DFT results

Formula, Symmetry, System, lab value, Functional, Remark, Calculated band gap [eV]
cubic ordered BaZr0.5Ti0.5O3, Fm-3m, "(001)-plane biaxial strain: +2%, cell clamped out of plane", "unstrained BaZr0.5Ti0.5O3 (alloy, Pm-3m): band gap = 3.3 eV (diffuse reflectance)", PBE, -, 2.28
tetragonal HfTiCN, P4/mmm, same cell size and shape as HfZrCN, -, PBEsol, -, 0.00
Ti2Ag, I4/mmm, -, -, AM05, -, 0.00
trigonal ordered AlTe0.25Se0.5S0.25, P31m, -, -, PBE0@PBE, -, 2.37
trigonal HfSSe, P3m1, ε_biax = +2% in the (0001) plane, -, PBE+D3(BJ), -, 0.74
ordered W0.5Mo0.5O3, -, "two-dimensional crystal, uniaxially strained in-plane by -2%, normal to a shortest lattice vector", -, HSE06@PBE, -, 2.37
ZrTiSe4, P-4m2, -, -, WC, doubtful: the gap is so narrow that the bands may be crossed or inverted, 0.02
B4 MgO, -, -, "MgO (rock salt, Fm-3m): band gap = 7.7 eV", HSE06, -, 5.00
monoclinic ordered Ta0.4Nb0.6N, C2/m, P = 4 GPa, -, r2SCAN, -, 0.00
Pb2BiTaO6, P4/mmm, -, -, vdW-DF2, -, 0.00
monoclinic WV3Si2Ge2, Pm, -, -, PBEsol, -, 0.00
hexagonal MoSeTe, P-6m2, ε_biax = -3% in the (0001) plane, -, GW (G₀W₀@PBE), -, 0.96
cubic Si4Ge3C, P-43m, "ε_[111] = -1%, uniaxial", -, PBE, -, 0.00
trigonal Pb2SnI6, P-3m1, ε_biax = +3% in the (0001) plane, -, LDA, -, 1.67
rhombohedral MgZnNI, R3m, P = 16 GPa, -, PBE+D3(BJ), doubtful: the gap is so narrow that the bands may be crossed or inverted, 0.02
cubic CdF2, -, -, band gap = 8.0 eV (approximate), GW (G₀W₀@PBE), -, 5.70